Calculated properties

TiSnO3 (space group P21/m, monoclinic) by LDA → calculated minimum direct energy gap 2.160 eV
CuAsTe (space group P-3m1, trigonal) by LDA (remark: without LO-TO splitting) → highest-frequency Γ mode without LO–TO splitting 253 cm^-1
Zn3Mg2Se4Te (space group Imm2, orthorhombic) by GGA-PBEsol (remark: doubtful) → harmonic mean of the directional hole effective masses 0.637 m_0
AlInLi2Se3S (space group P1, triclinic) by GGA-PBEsol → E_f -0.99 eV atom⁻¹
SnCo2Sc (space group Fm-3m, cubic), (001)-plane biaxial strain: +3%, cell clamped out of plane by GGA-PBEsol → magnetic moment 0.26 μ_B/atom; vs expt.: unstrained SnCo2Sc (Fm-3m): saturation moment per atom 0.255 μB (at 4.2 or 5 K)
Zr3Y (space group Pmm2, orthorhombic) by HSE (remark: doubtful: the average over energy may be far from the value at the Fermi level itself, and can even change the other way) → electronic density of states near the Fermi level (within about 0.2 eV) 0.614 states/eV per atom, mean Fermi speed 3.687 10⁵ m/s
ZnSn2PbSe4 (space group Cm, monoclinic) by HSE → calculated band-gap energy 1.33 eV
PtPdSr6Ba4 (space group C2/m, monoclinic) by WC → cell volume per atom 43.8 A^3/atom
ScGaN2 (space group R-3m) by r²SCAN → cell volume per atom 10.4 A^3/atom
copper(I) dicyanamide (space group Cmcm, orthorhombic), biaxial ε∥ = +1%, (001) plane by r2SCAN+D3(BJ) → cell volume per atom 13.1 A^3/atom
SrVF6 (space group R-3m), +1% biaxial strain in the (11-20) plane by SevenNet-l3i5+D3(BJ) (machine-learned potential) → cell volume per atom 13.2 A^3/atom
HfO2 (space group P42/nmc), +5.4% shear strain between [001] and [110] by PET-MAD-S 1.6 (machine-learned potential) (remark: without LO-TO splitting) → highest-frequency Γ mode without LO–TO splitting 689 cm^-1; vs expt.: unstrained HfO2 (P21/c): highest zone-centre phonon 773 cm⁻¹ (Raman scattering)
Pb3SnSe4 (space group R-3m) by CHGNet 0.3.0 (machine-learned potential) → cell volume per atom 29.4 A^3/atom
ordered Zr0.25Ti0.75Zn (space group P4mm, tetragonal) by GGA-PBEsol → K0 112 GPa
SnZr2S6 (space group P-3m1, trigonal) by rVV10 (remark: without LO-TO splitting) → highest-frequency Γ mode without LO–TO splitting 336 cm^-1
W5Mo2 (space group R-3m, rhombohedral) by r²SCAN → cell volume per atom 15.8 A^3/atom